{"compound": "rock-salt ZrC", "space_group": "Fm-3m", "method": "SCAN", "K_0 [GPa]": 230, "experimental value": "bulk modulus 206 GPa (298 K)"}
{"compound": "NaClO₃", "space_group": "P2₁3", "method": "RPBE", "K_0 [GPa]": 17, "experimental value": "bulk modulus 24.6 GPa (isothermal)"}
{"compound": "α-Zr", "space_group": "P63/mmc", "method": "DFT (PBE)", "K_0 [GPa]": 94, "experimental value": "bulk modulus 89 GPa"}
{"compound": "NaBH₄", "space_group": "P4₂/nmc", "method": "r2SCAN+rVV10", "K_0 [GPa]": 24, "experimental value": "bulk modulus 22.2 GPa (tetragonal)"}
{"compound": "BN", "space_group": "F-43m", "method": "PET-OMAD, Reuss's bound at 300 K, on a structure that the potential relaxed and DFT didn't", "K_0 [GPa]": 351, "experimental value": "bulk modulus 400 GPa (zinc blende, 300 K, adiabatic, derived from elastic constants)"}
{"compound": "alpha-As₂Te₃", "space_group": "C2/m", "method": "rVV10, Reuss's bound, as under hydrostatic pressure", "K_0 [GPa]": 27, "experimental value": "bulk modulus 24 GPa (powder, high-pressure X-ray diffraction)"}
{"compound": "alpha-IrLi₂O₃", "method": "PBE, Reuss's bound, as under hydrostatic pressure", "K_0 [GPa]": 114, "experimental value": "bulk modulus 106 GPa (single crystal, synchrotron single-crystal XRD to 3.8 GPa)"}
{"compound": "GdB₆", "space_group": "Pm-3m", "method": "AM05", "K_0 [GPa]": 173, "experimental value": "bulk modulus 190 GPa (single crystal, 298 K, X-ray compression)"}
{"compound": "CrOCl", "space_group": "Pmmn", "method": "r2SCAN0, Reuss's bound, as under hydrostatic pressure", "K_0 [GPa]": 14, "experimental value": "bulk modulus 29 GPa (orthorhombic FeOCl-type layered ambient phase, single crystal, single-crystal x-ray diffraction in diamond anvil cell)"}
{"compound": "Al₂Y", "space_group": "Fd-3m", "method": "PET-OMAD, Reuss's bound at 300 K, on a structure that the potential relaxed and DFT didn't", "K_0 [GPa]": 72, "experimental value": "bulk modulus 80 GPa"}
{"compound": "hexagonal La2O3", "space_group": "P-3m1", "method": "B3LYP, Reuss's bound, as under hydrostatic pressure", "K_0 [GPa]": 112, "experimental value": "bulk modulus 113 GPa (powder, high-pressure equation of state)"}
{"compound": "cubic BiAgCs₂Br₆", "system": "r2SCAN+rVV10 optimized structure", "method": "RPA", "K_0 [GPa]": 26, "experimental value": "bulk modulus 27.3 GPa"}
{"compound": "B2 MgY", "method": "PBE+D3", "K_0 [GPa]": 42, "experimental value": "bulk modulus 42 GPa (Voigt average from measured stiffnesses)"}
{"compound": "CsCl-type CsI", "method": "vdW-DF3-opt2", "K_0 [GPa]": 14, "experimental value": "bulk modulus 12.6 GPa"}
{"compound": "CsCl-type CsBr", "space_group": "Pm-3m", "method": "r2SCAN0", "K_0 [GPa]": 16, "experimental value": "bulk modulus 15.8 GPa (295 K, average of room-temperature measurements in Landolt-Börnstein)"}
{"compound": "BIBO (BiB₃O₆)", "method": "optB88-vdW, Reuss's bound, as under hydrostatic pressure", "K_0 [GPa]": 23, "experimental value": "bulk modulus 38 GPa (high-pressure powder XRD)"}
{"compound": "La₃S₄", "space_group": "I-43d", "method": "AM05", "K_0 [GPa]": 82, "experimental value": "bulk modulus 74 GPa"}
{"compound": "buetschliite (K₂CaC₂O₆)", "method": "BEEF-vdW, Reuss's bound, as under hydrostatic pressure", "K_0 [GPa]": 39, "experimental value": "bulk modulus 48.8 GPa (single crystal, 298 K, single-crystal synchrotron XRD in helium to 6 GPa)"}
{"compound": "hcp Ti", "method": "rev-vdW-DF2", "K_0 [GPa]": 117, "experimental value": "bulk modulus 108 GPa (hcp)"}
{"compound": "Ca2MgSi2O7", "space_group": "P-421m", "method": "HSEsol", "K_0 [GPa]": 98, "experimental value": "bulk modulus 93.5 GPa (powder, synchrotron X-ray diffraction)"}
{"compound": "hexagonal close-packed Tm", "method": "PBE+D3", "K_0 [GPa]": 48, "experimental value": "bulk modulus 45.1 GPa (polycrystal, 300 K)"}
{"compound": "Fe₂As", "space_group": "P4/nmm", "method": "r2SCAN meta-GGA", "K_0 [GPa]": 107, "experimental value": "bulk modulus 168.6 GPa (high-pressure synchrotron X-ray diffraction)"}
{"compound": "α-W₂ZrO₈", "method": "DFT-LDA", "K_0 [GPa]": 105, "experimental value": "bulk modulus 104.3 GPa (0 K, resonant ultrasound)"}
{"compound": "pseudobrookite-type Ti₂MgO₅", "method": "BLYP", "K_0 [GPa]": 153, "experimental value": "bulk modulus 165 GPa (karrooite (pseudobrookite type), ordered cations, K' fixed at 4, high-pressure X-ray diffraction)"}